First-principles data

compound	symmetry	case	theory	mean atomic volume [Å^3/atom]	observed
PtS	P42/mmc, #131	-	PET-OMAD-S (machine-learned potential)	18.3	volume = 18.36 Å³/atom (diffraction)
B2 AuZn	Pm-3m	+1% biaxial strain in the (001) plane	PET-MAD-S 1.6 (machine-learned potential)	15.6	unstrained AuZn (Pm-3m): volume = 15.48 Å³/atom (diffraction)
AlC3Ta4	P63/mmc, #194	-	DFT (PBEsol)	12.6	volume = 12.64 Å³/atom (293 K, diffraction)
InCu3O2	R-3m	-	DFT (PBEsol)	15.4	-